Computed values

PET-MAD-S 1.6 (machine-learned potential) predicts that InCsBrF<sub>2</sub> [Imm2, No. 44] has a frequency of the lowest Γ-point optical mode (negative values denote imaginary frequencies) of -34.46 cm-1.
PBE0 predicts that ordered Hg<sub>0.5</sub>Zn<sub>0.5</sub>Se [R3m, No. 160] has a theoretical E<sub>g</sub> (direct) of 1.282 eV.
SevenNet-l3i5 (machine-learned potential) gives lutetium tantalate [P-4m2, No. 115] a frequency of the lowest Γ-point optical mode (negative values denote imaginary frequencies) of -158.0 cm-1.
DFT (PBEsol) predicts that In<sub>2</sub>Au<sub>3</sub> [C2/m, No. 12] has a frequency of the lowest Γ-point optical mode (negative values denote imaginary frequencies) of 63.60 cm-1.
PET-OMat-S (machine-learned potential) predicts that AuTe2I [Pmma] (-2.4% biaxial strain in the (001) plane) has a strain-induced change in total energy of 6.698 meV/atom and a ⟨σ<sub>∥</sub>⟩ (tension positive) of -1.376 GPa.
r2SCAN meta-GGA predicts that Co<sub>2</sub>ZnGe [Fm-3m, No. 225] has a near-Fermi-level density of states (DOS, window half-width ≈ 0.2 eV) of 0.496 states/eV per atom, a Fermi velocity averaged over the Fermi surface of 5.092 10⁵ m/s, a near-E<sub>F</sub> spin polarization of 27.61 % and a largest atomic spin magnetic moment of 0.553 μ_B.
PET-OMAD-S (machine-learned potential) predicts that In<sub>2</sub>Li [P-3m1, No. 164] (remark: without LO-TO splitting) has a maximum zone-center phonon frequency (no LO-TO splitting) of 311 cm-1.
PET-OMAD-S (machine-learned potential) predicts that RuTiCN [R3m, No. 160] has a bulk modulus B<sub>0</sub> of 259 GPa.
DFT (PBEsol) gives a nanosheet of NbWTe4 (uniaxial strain εxx = +1%, x ∥ shortest lattice vector) a WF of 5.03 eV.
DFT (PBEsol) predicts that Hf2ZrTiN4 [Cmmm] (+3.6% shear strain between [001] and [010]) has a mean distance to the closest neighbouring atom of 2.197 Å, a shortest Hf–X distance (X in the first shell) of 2.221 Å and a longest Hf–X distance (X = first-shell neighbor) of 2.227 Å.
DFT (PBEsol) predicts that rock-salt ScN [Fm-3m] has a D<sub>calc</sub> of 4.401 g/cm3 and a length of lattice vector a of 4.465 Å. Experimentally, it has a density of 4.21 g/cm³ (cubic, theoretical density) and a = 4.496 Å (face-centred cubic).
MACE-MPA-0 (machine-learned potential) predicts that Sr2TiPbO6 [P4/mmm] has an atomic volume of 13.9 Å3/atom.
r2SCAN meta-GGA gives RuBiO<sub>3</sub> [R3c, No. 161] (+3% equibiaxial strain in (0001)) a near-Fermi-level density of states (DOS, window half-width ≈ 0.2 eV) of 0.598 states/eV per atom.
PET-OMat-S (machine-learned potential) predicts that MnCoPd2 [Pmmm] (+1.2% biaxial strain in the (100) plane) has a strain-induced change in total energy of 3.393 meV/atom and a ⟨σ<sub>∥</sub>⟩ (tension positive) of 3.182 GPa.
DFT (PBEsol) predicts that Ca<sub>2</sub>F<sub>3</sub>Cl [R3m, No. 160] has a Voigt–Reuss–Hill shear modulus of 23.62 GPa, a Hill Young's modulus E<sub>H</sub> of 61.38 GPa, an elastic modulus C<sub>11</sub> of 99.55 GPa, an elastic modulus C<sub>12</sub> of 36.90 GPa and an elastic modulus C<sub>13</sub> of 32.11 GPa.
PBE+SOC predicts that rock-salt InSb [Fm-3m] has a near-Fermi-level density of states (DOS, window half-width ≈ 0.2 eV) of 0.551 states/eV per atom and a Fermi velocity averaged over the Fermi surface of 9.948 10⁵ m/s.
DFT (PBE) predicts that Zn<sub>2</sub>Cd<sub>2</sub>S<sub>3</sub>Te [P3m1, No. 156] has a length of lattice vector a of 4.118 Å, a unit cell dimension c of 13.76 Å, a D<sub>calc</sub> of 4.761 g/cm3 and a mean distance to the closest neighbouring atom of 2.467 Å.
rSCAN predicts that SiGe [P3m1] (+0.75% shear strain between [1-100] and [0001]) (remark: doubtful) has an effective mass of electrons of 0.24 m_e.
MACE-MPA-0 (machine-learned potential) gives AlBiLa<sub>2</sub>O<sub>6</sub> [P4/mmm, No. 123] (remark: without LO-TO splitting) a maximum zone-center phonon frequency (no LO-TO splitting) of 761 cm-1.
PBE+U gives Mn<sub>2</sub>SeO<sub>6</sub> [P4<sub>2</sub>/mnm, No. 136] a net magnetization of 0.89 μB/atom.
MACE-MPA-0+D3(BJ) (machine-learned potential) gives Cu3NbSe2S2 [Cmm2] an E<sub>form</sub> of -0.52 eV atom⁻¹.
PBE+D3(BJ) predicts that WNbS<sub>3</sub>Te [P3m1, No. 156] (in the NbVS<sub>3</sub>Te lattice) has a mean distance to the closest neighbouring atom of 2.490 Å and an average distance from the W site to its 3 nearest neighbors of 2.408 Å.
DFT (PBE) predicts that Bi2ZrWO8 [C2] has a hole effective mass (harmonic mean over directions) of 0.699 m_e.
DFT (PBE) gives VCr<sub>4</sub>CuS<sub>8</sub> [F-43m, No. 216] (-1.5% equibiaxial strain in (001)) (remark: not the ground state) a largest atomic spin magnetic moment of 2.819 μ_B, a strain-induced change in total energy of 3.515 meV/atom and a ⟨σ<sub>∥</sub>⟩ (tension positive) of -2.040 GPa.
RPBE gives SnAgCo<sub>2</sub> [Fm-3m, No. 225] (remark: not the ground state) a net magnetization of 0.51 μB/atom.
DFT (PBEsol) gives BiTiO3 [Pm-3m] (at 4 GPa) an atomic volume of 11.9 Å3/atom.
DFT (PBEsol) predicts that Sn2GeSiO8 [I-4] (+1.5% biaxial strain in the (100) plane) has a strain-induced change in total energy of 3.079 meV/atom and a ⟨σ<sub>∥</sub>⟩ (tension positive) of 3.388 GPa.
DFT (PBEsol) predicts that anatase titanium dioxide [I4<sub>1</sub>/amd, No. 141] (-1% equibiaxial strain in (100)) has a hole effective mass (harmonic mean over directions) of 1.389 m_e, a strain-induced change in total energy of 2.244 meV/atom and a ⟨σ<sub>∥</sub>⟩ (tension positive) of -3.146 GPa. As measured, unstrained TiO2 (anatase, I41/amd) has a hole mass of 0.8 m_e.
SevenNet-l3i5+D3(BJ) (machine-learned potential) gives NiCs<sub>2</sub>O<sub>2</sub> [I4/mmm, No. 139] (-0.8% equibiaxial strain in (001)) an atomic volume of 26.1 Å3/atom.
GFN1-xTB (tight binding) predicts that h-BN [P63/mmc] (at 4 GPa) has an atomic volume of 7.9 Å3/atom. Experiment gives BN (P63/mmc) at ambient pressure a volume of 9.04 Å³/atom (diffraction).
r2SCAN meta-GGA gives 1T-titanium diselenide (at 2 GPa) a theoretical electronic band gap of 0.00 eV. Experimentally, TiSe2 (1T, normal (undistorted) phase, P-3m1) at ambient pressure has a band gap of 0.08 eV (single crystal, ARPES).
DFT (PBEsol) gives a 2D slab of tin telluride (uniaxial ΔL/L<sub>0</sub> = +1.5% along the in-plane direction orthogonal to a shortest lattice vector) a mean distance to the closest neighbouring atom of 2.883 Å, a thickness d from the bottommost to the topmost atom of 3.127 Å, a shortest Sn–X distance (X in the first shell) of 2.883 Å, a longest Sn–X distance (X = first-shell neighbor) of 3.185 Å and a lateral strain ε<sub>lat</sub> (in-plane) of -0.828 %.